First-principles data

HSE06@PBE run on 1T-HfSe2 [P-3m1], +3% biaxial strain in the (0001) plane finished: calculated lowest direct bandgap = 2.098 eV; vs experiment: unstrained HfSe2 (1T, P-3m1): smallest direct gap = 2.02 eV (reflectivity)
DFT (PBEsol) run on O3-NaScO2 [R-3m], +4.5% biaxial strain in the (0001) plane, other dimensions held finished: lowest zone-center optical phonon frequency (negative if imaginary) = 136.8 cm⁻¹, direction-averaged optical dielectric constant = 3.922, orientationally averaged refractive index in the long-wavelength limit = 1.980, refractive index difference ne − no = -0.304
DFT (PBE) run on Sn2InAg9 [P-6m2] finished: cell volume per atom = 20 Å3/atom
PET-MAD-S 1.6 (machine-learned potential) run on RuCS [Pmn21], -1.2% biaxial strain in the (100) plane finished: cell volume per atom = 12 Å3/atom
r2SCAN meta-GGA run on fcc aluminum, -3.6% biaxial strain parallel to (110) finished: electronic density of states at the Fermi level N(EF) = 0.354 states/eV per atom, mean magnitude of the group velocity on the Fermi surface = 15.51 10⁵ m/s
DFT-LDA run on Ga5P2As2Sb [I-4m2], with the lattice vectors of In5P2As2Sb finished: mean distance to the closest neighbouring atom = 2.594 Å, average distance from the Ga site to its 4 nearest neighbors = 2.617 Å
DFT (PBEsol) run on AlCuNi [P3m1] finished: unit-cell edge length a = 2.648 Å, c = 5.960 Å, theoretical density = 6.848 g/cm³, mean distance to the closest neighbouring atom = 2.458 Å, shortest center-to-vertex distance in the Cu coordination polyhedron = 2.513 Å, longest Cu bond length in the first coordination shell = 2.648 Å
PBE+U run on Pt2GdGe [Pnma] finished: unit-cell edge length a = 7.484 Å, cell parameter along the b axis = 7.104 Å, c = 5.694 Å